{"compound": "GeSi5C6", "space_group": "P3m1", "system": "-1.5% uniaxial strain along [11-20]", "method": "PBEsol", "mean atomic volume [Å3/atom]": 10.5}
{"compound": "LiCa3MgB3N6", "space_group": "R-3m", "system": "+1.2% biaxial strain in the (0001) plane", "method": "r2SCAN", "mean atomic volume [Å3/atom]": 12.2}
{"compound": "CsBi", "space_group": "P21/c", "method": "PBE", "mean atomic volume [Å3/atom]": 52.9}
{"compound": "ZnHgSSe", "space_group": "R3m", "system": "-1% isotropic strain within the (0001) plane", "method": "PBEsol", "mean atomic volume [Å3/atom]": 23.6}
{"compound": "PbAl₂HfO₆", "space_group": "Imm2", "system": "-3% isotropic strain within the (010) plane", "method": "MACE-MPA-0 (machine-learned potential)", "mean atomic volume [Å3/atom]": 10.7}
{"compound": "LiBO2", "space_group": "I-42d", "method": "PBEsol", "mean atomic volume [Å3/atom]": 7.2, "observed": "LiBO2 (P21/c): volume = 9.26 Å³/atom (diffraction)"}
{"compound": "TaCl₂Br₂", "space_group": "Cm", "system": "3 GPa", "method": "PBE+D3(BJ)", "mean atomic volume [Å3/atom]": 23.8}
{"compound": "ZrSi₂N₄", "space_group": "P2₁/m", "method": "GFN1-xTB (tight binding)", "mean atomic volume [Å3/atom]": 12.8}
{"compound": "TiMoSi₄", "space_group": "Amm2", "method": "SevenNet-l3i5 (machine-learned potential)", "mean atomic volume [Å3/atom]": 14.2}
{"compound": "ZnCdNi₄O₈", "space_group": "I-4m2", "method": "PET-OMat-S (machine-learned potential)", "mean atomic volume [Å3/atom]": 10.9}
{"compound": "cubic CaTiO₃", "space_group": "Pm-3m", "method": "PET-OMAD-S+D3(BJ) (machine-learned potential)", "mean atomic volume [Å3/atom]": 11.1, "observed": "CaTiO3 (Pnma): volume = 11.18 Å³/atom (298 K, diffraction)"}
{"compound": "bcc Sn", "space_group": "Im-3m", "method": "r2SCAN", "mean atomic volume [Å3/atom]": 27.1, "observed": "Sn (I41/amd): volume = 27.05 Å³/atom (diffraction)"}
{"compound": "Ca₂Co₃As₄", "space_group": "I4/mmm", "method": "PBE", "mean atomic volume [Å3/atom]": 17.4}
{"compound": "GaAl4As5", "space_group": "R3m", "system": "+3.6% biaxial strain in the (0001) plane", "method": "PET-MAD-S 1.6 (machine-learned potential)", "mean atomic volume [Å3/atom]": 24.2}
{"compound": "Bi₂O₂Se", "space_group": "I4/mmm", "method": "LDA", "mean atomic volume [Å3/atom]": 17.8, "observed": "volume = 18.49 Å³/atom (diffraction)"}
{"compound": "AlBP2", "space_group": "Pmn21", "method": "PBEsol", "mean atomic volume [Å3/atom]": 15.5}
{"compound": "CaAl2Ge2", "space_group": "P-3m1", "method": "PET-OMAD-S (machine-learned potential)", "mean atomic volume [Å3/atom]": 21.2, "observed": "volume = 21.68 Å³/atom (293 K, diffraction)"}
{"compound": "MnFeTi₄O₈", "space_group": "F-43m", "system": "+2% isotropic strain within the (001) plane", "method": "SevenNet-0 (machine-learned potential)", "mean atomic volume [Å3/atom]": 11.4}
{"compound": "Ga4Al2N5P", "space_group": "P3m1", "method": "MACE-MPA-0 (machine-learned potential)", "mean atomic volume [Å3/atom]": 12.7}
{"compound": "ZnS", "space_group": "P6₃mc", "system": "initial structure: P63mc, variant 1", "method": "r2SCAN", "mean atomic volume [Å3/atom]": 19.6, "observed": "volume = 19.78 Å³/atom (16-layer polytype, diffraction)"}
{"compound": "YAlO₃", "space_group": "C2/m", "method": "PBE", "mean atomic volume [Å3/atom]": 11.3, "observed": "YAlO3 (P63/mmc): volume = 12.34 Å³/atom (diffraction)"}
{"compound": "MoReSe₄", "space_group": "P-6m2", "system": "4.5 GPa", "method": "rev-vdW-DF2", "mean atomic volume [Å3/atom]": 18.7}
{"compound": "Cs₂CdSe₂O₆", "space_group": "R-3m", "method": "LDA", "mean atomic volume [Å3/atom]": 17.8, "observed": "volume = 18.52 Å³/atom (298 K, diffraction)"}
{"compound": "TiSiO₄", "space_group": "Pnc2", "method": "SevenNet-l3i5 (machine-learned potential)", "mean atomic volume [Å3/atom]": 9.1}
{"compound": "Sb₂AlNP₂", "space_group": "P3m1", "method": "MACE-MPA-0 (machine-learned potential)", "remark": "doubtful: it relaxed to a cell whose proportions differ from the given one's by over 8%", "mean atomic volume [Å3/atom]": 23.6}
{"compound": "Si₂GeSn", "space_group": "P3m1", "method": "SevenNet-0 (machine-learned potential)", "mean atomic volume [Å3/atom]": 24.5}
{"compound": "Cu2NF", "space_group": "P-4m2", "system": "-2.4% biaxial strain in the (001) plane", "method": "PBE", "mean atomic volume [Å3/atom]": 11.7}
{"compound": "VWO5", "space_group": "I4mm", "system": "at 6 GPa", "method": "PBE", "mean atomic volume [Å3/atom]": 16.2}
{"compound": "Cd₄S₃Se", "space_group": "P-43m", "method": "PBE", "mean atomic volume [Å3/atom]": 27.0}
{"compound": "TiAl", "space_group": "P-6m2", "method": "RPBE", "mean atomic volume [Å3/atom]": 17.1}
{"compound": "SnSi₂C₃", "space_group": "I-4m2", "method": "PET-OMat-S (machine-learned potential)", "mean atomic volume [Å3/atom]": 12.2}
{"compound": "Sc₂GaN₃", "space_group": "C2/m", "method": "PBEsol", "mean atomic volume [Å3/atom]": 10.7}